First-principles data

KNa3U2Se6 in C2/m was studied in r²SCAN+rVV10, where its maximum sphere-projected spin moment equals 1.96 μB.
Within r²SCAN+U, Ta2CrO5N in Cmmm, no. 65 is found to have a maximum sphere-projected spin moment of 2.45 μB.
Within r2SCAN, manganese ditelluride in Pnnm, no. 58 is found to have a maximum sphere-projected spin moment of 4.34 μB, an average spin splitting within 1 eV below the valence band maximum of 0.071 eV, an average spin splitting within 1 eV above the conduction band minimum of 0.089 eV, a maximum current spin polarization of 38 % and an energy of the lowest competing magnetic order relative to the lowest altermagnetic order of 28 meV per magnetic atom. In experiments on MnTe2 (pyrite, Pa-3), the ordered moment is 5 μB (for Mn).
Within r²SCAN+U+rVV10, Mn3Rb2CsCl9 in R-3m, no. 166 is found to have a maximum sphere-projected spin moment of 4.46 μB.
Ca4VF10 in C2/m was studied in r²SCAN+U, where its maximum sphere-projected spin moment equals 2.36 μB.
Sc2Co2Zn15 in R-3m was studied in r2SCAN, where its maximum sphere-projected spin moment equals 1.65 μB.
PtFeLa2N in P4/mmm, no. 123 was studied in r2SCAN, where its maximum sphere-projected spin moment equals 2.22 μB.
AuGeF6 in P-1, no. 2 was studied in r²SCAN+rVV10, where its maximum sphere-projected spin moment equals 0.62 μB.
GaPd3Mn2 in Cmmm, no. 65 was studied in r2SCAN, where its maximum sphere-projected spin moment equals 4.21 μB.
Within r2SCAN, ScTi2Cu6 in R-3m is found to have a maximum sphere-projected spin moment of 0.46 μB.
Within r²SCAN+U, TaTiMnO6 in P4_2nm, no. 102 is found to have a maximum sphere-projected spin moment of 3.38 μB and an energy of the lowest competing magnetic order relative to the lowest altermagnetic order of -14 meV per magnetic atom.
Pu2ScRb3S6 in C2/m, no. 12 was studied in r²SCAN+rVV10, where its maximum sphere-projected spin moment equals 4.72 μB.
Within r²SCAN+U, BiFeO5As in P-1, no. 2 is found to have a maximum sphere-projected spin moment of 3.43 μB.
Within r2SCAN, AlPd4Ni in Cmmm, no. 65 is found to have a maximum sphere-projected spin moment of 0.89 μB.
Within r²SCAN+U, MnAg2F8 in P-3m1, no. 164 is found to have a maximum sphere-projected spin moment of 2.49 μB.
VRb2Cl5 in Fmm2, no. 42 was studied in r²SCAN+U+rVV10, where its maximum sphere-projected spin moment equals 1.67 μB.
Within r²SCAN+rVV10, 1T-Gd2CCl2 in P-3m1 is found to have a maximum sphere-projected spin moment of 6.96 μB.
FeNaFr2F6 in Fm-3m, no. 225 was studied in r²SCAN+U, where its maximum sphere-projected spin moment equals 4.11 μB.
Within r2SCAN, ReBa3O5Cl2 in Cmcm, no. 63 is found to have a maximum sphere-projected spin moment of 0.34 μB.
Within r2SCAN, SnZnMn4C2 in P-6m2, no. 187 is found to have a maximum sphere-projected spin moment of 2.65 μB and an energy of the lowest competing magnetic order relative to the lowest altermagnetic order of -30 meV per magnetic atom.
Within r²SCAN+rVV10, OsRb2Br2Cl4 in Fmmm, no. 69 is found to have a maximum sphere-projected spin moment of 1.18 μB.
V3Ni12Zn in P4/mmm was studied in r2SCAN, where its maximum sphere-projected spin moment equals 0.96 μB.
Within r2SCAN, MgRhAsO6 in P-31c is found to have a maximum sphere-projected spin moment of 0.73 μB.
Sc4CoPt2Zn in R-3m was studied in r2SCAN, where its maximum sphere-projected spin moment equals 1.60 μB.
Cu2La2CaO6 in I4/mmm, no. 139 was studied in r2SCAN, where its maximum sphere-projected spin moment equals 0.49 μB.
CuFr4Si2O7 in P-1, no. 2 was studied in r2SCAN, where its maximum sphere-projected spin moment equals 0.61 μB.
Within r2SCAN, Zr6TiPd in I4/mmm is found to have a maximum sphere-projected spin moment of 1.61 μB.
Within r²SCAN+rVV10, VNb3S8 in R-3m, no. 166 is found to have a maximum sphere-projected spin moment of 1.55 μB.
Within r²SCAN+rVV10, OsSrCl6 in R-3m, no. 166 is found to have a maximum sphere-projected spin moment of 1.15 μB.
Within r2SCAN, ReB2-type manganese diboride is found to have a maximum sphere-projected spin moment of 0.60 μB. In the lab, MnB2 (P6/mmm) shows an ordered moment of 2.6 μB (powder, for Mn, neutron diffraction).
Ni7Fe2Y3 in R-3m, no. 166 was studied in r2SCAN, where its maximum sphere-projected spin moment equals 2.91 μB.
Within r2SCAN, GaCoMg2Sr in P4/mmm, no. 123 is found to have a maximum sphere-projected spin moment of 1.16 μB.